{"formula": "rhombohedral BiNaSe2", "sg": "R-3m", "xc": "PBE+D3(BJ)", "B0 [GPa]": 40}
{"formula": "orthorhombic NbTaHf2C4", "sg": "Imma", "case": "Imma order with 46% unlike pairs", "xc": "PET-MAD-S 1.6 (machine-learned potential)", "energy relative to the P2/m ordering [meV per atom]": -0.324}
{"formula": "cubic Ti4YLa3O12", "sg": "Im-3m", "xc": "PBEsol", "formation energy per atom [eV per atom]": -3.28}
{"formula": "monoclinic TiGeSiO6", "sg": "P2", "case": "-3.6% uniaxial strain along [001]", "xc": "MACE-MPA-0 (machine-learned potential)", "volume per atom [Å3/atom]": 16.8}
{"formula": "trigonal Sn2CuAu", "sg": "P-3m1", "case": "-2.4% uniaxial strain along [0001]", "xc": "PBE", "D(E) averaged from about 0.2 eV below to about 0.2 eV above EF [states/eV per atom]": 0.338, "mean magnitude of the group velocity on the Fermi surface [10⁵ m/s]": 11.37, "strain energy per atom [meV per atom]": 4.736, "longitudinal stress in uniaxial tension (+) or compression (−) [GPa]": -3.040}
{"formula": "tetragonal TiZrEu2O6", "sg": "P4/mmm", "xc": "MACE-MPA-0 (machine-learned potential)", "elastic stiffness coefficient c44 [GPa]": 79.04}
{"formula": "gamma-AlH3", "xc": "PBEsol", "theoretical min. direct gap [eV]": 3.149, "experiment": "AlH3 (R-3c): optical gap = 3.72 eV (powder, UV-vis diffuse reflectance absorption edge)"}
{"formula": "rhombohedral Ta2LiKO6", "sg": "R32", "xc": "HSE06@PBE", "theoretical min. direct gap [eV]": 4.379}
{"formula": "orthorhombic VCdAgO4", "sg": "Pnma", "xc": "PBE+U", "formation energy per atom [eV per atom]": -1.70}
{"formula": "rhombohedral RuLaSr2O6", "sg": "R-3", "xc": "MACE-MPA-0 (machine-learned potential)", "volume per atom [Å3/atom]": 15.1}
{"formula": "rhombohedral ZnMgO2", "sg": "R3m", "xc": "PBE0@PBE", "theoretical band gap Eg [eV]": 4.19, "experiment": "Mg0.5Zn0.5O (alloy): band gap = 4.5 eV (film)"}
{"formula": "trigonal PbSiGe2", "sg": "P3m1", "case": "+1% biaxial strain in the (0001) plane", "xc": "PET-OMAD-S (machine-learned potential)", "volume per atom [Å3/atom]": 26.4}
{"formula": "monoclinic MoNbGe2Si2", "sg": "Pm", "case": "-0.75% biaxial strain in the (001) plane", "xc": "PBEsol", "D(E) averaged from about 0.4 eV below to about 0.4 eV above EF [states/eV per atom]": 0.323}
{"formula": "monoclinic ZnCdMgO3", "sg": "Cm", "case": "+1.5% biaxial strain in the (001) plane, other dimensions held", "xc": "LDA", "theoretical min. direct gap [eV]": 0.636}
{"formula": "orthorhombic In5P2Sb3", "sg": "Imm2", "case": "+2% uniaxial strain along [010]", "xc": "r2SCAN", "a [Å]": 4.452, "unit-cell parameter b [Å]": 22.67, "lattice parameter c [Å]": 6.219, "mass density [g/cm3]": 5.298, "⟨dNN⟩ [Å]": 2.657, "shortest P–X distance (X in the first shell) [Å]": 2.574}
{"formula": "monoclinic SnGe3Se3Te", "sg": "Pm", "xc": "rev-vdW-DF2", "remark": "doubtful", "electron effective mass m* [m0]": 0.35}
{"formula": "trigonal SnCuAg2", "sg": "P3m1", "case": "at 5 GPa", "xc": "PBE", "D(E) averaged from about 0.2 eV below to about 0.2 eV above EF [states/eV per atom]": 0.327, "mean magnitude of the group velocity on the Fermi surface [10⁵ m/s]": 9.472}
{"formula": "hexagonal VN", "sg": "P63mc", "xc": "optB88-vdW", "D(E) averaged from about 0.2 eV below to about 0.2 eV above EF [states/eV per atom]": 0.511, "mean magnitude of the group velocity on the Fermi surface [10⁵ m/s]": 2.293}
{"formula": "orthorhombic Pd4GeSi3", "sg": "Pmc21", "xc": "SevenNet-0 (machine-learned potential)", "remark": "doubtful: it relaxed to a cell whose proportions differ from the given one's by over 8%", "formation energy per atom [eV per atom]": -0.53}
{"formula": "Cs2AgSbCl6 double perovskite", "sg": "Fm-3m", "case": "+2% biaxial strain in the (110) plane, other dimensions held", "xc": "PBEsol", "frequency of the lowest Γ-point optical mode (negative values denote imaginary frequencies) [cm⁻¹]": 21.60, "orientationally averaged electronic relative permittivity εr,∞": 4.647, "zero-frequency electronic refractive index (directional average)": 2.156}
{"formula": "monoclinic Ga2InScO6", "sg": "Cm", "xc": "HSE06", "theoretical band gap Eg [eV]": 3.55}
{"formula": "monoclinic Pt3VS8", "sg": "P2/m", "case": "on the lattice of VPt3Se8", "xc": "LDA", "D(E) averaged from about 0.4 eV below to about 0.4 eV above EF [states/eV per atom]": 0.405, "spin polarisation in the vicinity of the Fermi level [%]": 60.00, "largest local spin magnetic moment μ_spin [μB]": 1.279}
{"formula": "Cu", "sg": "Fm-3m", "xc": "PET-OMat-S (machine-learned potential)", "polycrystalline shear modulus in the Voigt-Reuss-Hill approximation [GPa]": 48.88, "Hill Young's modulus EH [GPa]": 131.8, "elastic stiffness coefficient c11 [GPa]": 177.8, "elastic stiffness coefficient c12 [GPa]": 128.8, "elastic stiffness coefficient c44 [GPa]": 77.42, "experiment": "shear modulus = 45.5 GPa (polycrystal, 291 K, worked, oscillation method), Young's modulus = 130 GPa (soft), C11 = 170 GPa (single crystal, 300 K, ultrasonic pulse-echo), C12 = 123 GPa (fcc, single crystal, 298 K), C44 = 75.4 GPa (single crystal, 298 K, adiabatic)"}
{"formula": "Li2TaNbO6", "sg": "C2", "xc": "r2SCAN", "volume per atom [Å3/atom]": 12.0}
{"formula": "CrTaN2", "sg": "P4/mmm", "case": "spins ferromagnetic", "xc": "PBE", "magnetic moment [μ_B/atom]": 0.60}
{"formula": "monoclinic GaIn3N4", "sg": "Pm", "case": "+4.5% shear strain between [001] and [010]", "xc": "r2SCAN+D4", "strain energy per atom [meV per atom]": 5.796, "stress in shear [GPa]": 2.864}
{"formula": "cubic SiGeC4P8", "sg": "P-43m", "xc": "PET-OMAD-S (machine-learned potential)", "remark": "without LO-TO splitting", "maximum zone-center phonon frequency (no LO-TO splitting) [cm⁻¹]": 1369}
{"formula": "orthorhombic Ga2YN3", "sg": "Immm", "xc": "rev-vdW-DF2", "remark": "doubtful", "harmonic mean of the directional hole effective masses [m0]": 0.644}
{"formula": "trigonal Mo2TiCN2", "sg": "P-3m1", "xc": "PET-OMat-S (machine-learned potential)", "remark": "without LO-TO splitting", "maximum zone-center phonon frequency (no LO-TO splitting) [cm⁻¹]": 607}
{"formula": "zinc blende GaP", "sg": "F-43m", "xc": "PBEsol", "polycrystalline shear modulus in the Voigt-Reuss-Hill approximation [GPa]": 52.96, "Hill Young's modulus EH [GPa]": 131.9, "elastic stiffness coefficient c11 [GPa]": 135.8, "elastic stiffness coefficient c12 [GPa]": 61.61, "elastic stiffness coefficient c44 [GPa]": 67.21, "experiment": "shear modulus = 56.5 GPa, Young's modulus = 142.9 GPa (zincblende, isotropic polycrystal average), C11 = 143.9 GPa (zinc blende), C12 = 62 GPa (zincblende, 300 K), C44 = 71.6 GPa (cubic, single crystal, 298 K)"}
{"formula": "monoclinic Ni2GeSi", "sg": "P21/m", "xc": "r2SCAN+rVV10", "formation energy per atom [eV per atom]": -0.38}
{"formula": "CoCl2", "case": "sheet", "xc": "WC", "magnetic moment [μ_B/atom]": 1.00}